{"formula": "intermetallic Fe₅Rh", "case": "(100)-oriented film, with a thickness of about 13 Å", "xc": "hybrid DFT (HSE06)", "remark": "doubtful", "workfunction [eV]": 3.7}
{"formula": "silver tantalum niobium oxide (Ag₄Ta₃NbO₁₂)", "sg": "Im3̄m, cubic", "xc": "SevenNet-l3i5 (machine-learned potential)", "V/N [Å³/atom]": 13}
{"formula": "lithium aluminum selenide (LiAlSe₂)", "sg": "I4̄2d, tetragonal", "case": "(110) surface, t_film = 6.2 Å", "xc": "hybrid DFT (HSE06)", "theoretical minimum direct band gap [eV]": 3.333, "expt.": "bulk LiAlSe2 (Pna21): band gap 3.6 eV (powder, optical band gap)"}
{"formula": "lanthanum zirconium telluride (LaZrTe₃)", "sg": "C2/m, monoclinic", "case": "Hf atom occupying a Zr lattice site, 1 of 6 replaced", "xc": "r2SCAN+D3(BJ)-ATM", "DOS within ~0.4 eV of EF [states/eV per atom]": 0.515}
{"formula": "intermetallic La₃IrNi₂Sn₃", "sg": "P31m, trigonal", "case": "neutral antisite Ir on the La sublattice, 27-atom supercell, referenced to the pure elements", "xc": "vdW-DF2", "remark": "doubtful: it includes the strain energy of another functional's geometry", "ΔEf [eV]": 2.3}
{"formula": "Sr2Ir3O8", "sg": "C2/m", "xc": "DFT (r2SCAN)", "lattice parameter a [Å]": 11.35, "unit-cell parameter b [Å]": 6.360, "unit-cell parameter c [Å]": 5.389}
{"formula": "HfGa2", "sg": "Cmmm", "case": "(100) surface, 7.9 Å film", "xc": "TM", "remark": "doubtful: it includes the strain energy of another functional's geometry", "surface energy σ [J m-2]": 2.0}
{"formula": "intermetallic Ti₄Ir₃", "sg": "R3̄, rhombohedral", "xc": "r2SCAN+SOC", "remark": "doubtful: it includes the strain energy of another functional's geometry", "formation energy from the elements [eV atom⁻¹]": -0.9}
{"formula": "intermetallic Ta₂VFe", "sg": "Fm3̄m, cubic", "xc": "DFT (PBEsol)", "wavenumber of the lowest-lying optical phonon at the Brillouin zone centre (negative if imaginary) [1/cm]": 167.5}
{"formula": "cesium arsenide (Cs₂As₃)", "sg": "Fmmm, orthorhombic", "case": "Pb atom occupying an As lattice site (site 2 of 2), 1 of 18 replaced", "xc": "DFT-LDA", "remark": "doubtful: it includes the strain energy of another functional's geometry", "ΔE_sub [eV]": 0.6}
{"formula": "titanium vanadium sulfide (TiV₃S₈)", "sg": "Immm, orthorhombic", "xc": "DFT (PBEsol)", "V/N [Å³/atom]": 17}
{"formula": "zinc indium selenide (ZnIn₂Se₄)", "case": "2D sheet", "xc": "HSE03", "theoretical E_LUMO − E_HOMO [eV]": 0.191}
{"formula": "intermetallic Ru₃Rh₃Co₂", "sg": "R3̄m, rhombohedral", "xc": "SevenNet-l3i5 (machine-learned potential)", "V/N [Å³/atom]": 14}
{"formula": "strontium scandium arsenide (SrScAs)", "sg": "P4/nmm, tetragonal", "case": "neutral Sc-site vacancy, 48-site supercell", "xc": "r2SCAN+rVV10", "DOS within ~0.4 eV of EF [states/eV per atom]": 0.779}
{"formula": "Cd6SSe2Te3", "sg": "Cm", "case": "Hg substituting for Cd (site 5 of 6), 1 in 18", "xc": "r2SCAN+D3(BJ)-ATM", "theoretical maximum gap around the Fermi energy [eV]": 0.648, "theoretical E_LUMO − E_HOMO [eV]": 0.648}
{"formula": "intermetallic ScRhPt₂", "sg": "P4/mmm, tetragonal", "case": "Ta atom occupying a Sc lattice site, 1 of 8 replaced", "xc": "DFT (r2SCAN)", "ΔE_sub [eV]": 0.5}
{"formula": "scandium zinc silicide (Sc₂Zn₃Si)", "sg": "Fmmm, orthorhombic", "xc": "hybrid DFT (HSE06)", "formation energy from the elements [eV atom⁻¹]": -0.5}
{"formula": "intermetallic TiCoIr", "sg": "Imma, orthorhombic", "xc": "DFT (r2SCAN)", "remark": "doubtful: the cell and its end members may not have kept one structure", "energy of mixing ΔE_mix (reference states: TiCo₂ and TiIr₂, both in space group Fd3̄m) [meV atom⁻¹]": -59.08}
{"formula": "BaLaAgS3", "sg": "P21/m", "case": "neutral S-on-Ag antisite, 24-atom cell, from the pure elements", "xc": "DFT (PBEsol)", "ΔEf [eV]": 1.2}
{"formula": "intermetallic Au₂Cu₂Sn", "sg": "I4mm, tetragonal", "xc": "DFT (PBEsol)", "DOS within ~0.4 eV of EF [states/eV per atom]": 0.294}
{"formula": "Bi2STeCl2", "sg": "P3m1", "case": "Br substituting for Cl (site 1 of 2), 1 in 8", "xc": "mBEEF", "remark": "doubtful: it includes the strain energy of another functional's geometry", "ΔE_sub [eV]": 0.3}
{"formula": "CoNiCu2", "sg": "P-6m2", "case": "Zn substituting for Cu (next to 6 Cu and 6 Ni), 25% Zn", "xc": "DFT (PBEsol)", "DOS within ~0.4 eV of EF [states/eV per atom]": 0.924, "spin polarization P close to the Fermi level [%]": -36.96, "total spin moment per cell [μB]": 2.938, "largest on-site spin moment [μB]": 1.594}
{"formula": "intermetallic MnCo₄", "sg": "I4/m, tetragonal", "case": "(101) surface, t_film = 8.7 Å", "xc": "DFT (PBEsol)", "DOS within ~0.2 eV of EF [states/eV per atom]": 1.539, "spin polarization P close to the Fermi level [%]": -11.50, "largest on-site spin moment [μB]": 2.572}
{"formula": "intermetallic Mo₂Cr", "sg": "P3̄m1, trigonal", "case": "(0001) surface, t_film = 5.3 Å", "xc": "DFT-LDA", "workfunction [eV]": 3.7}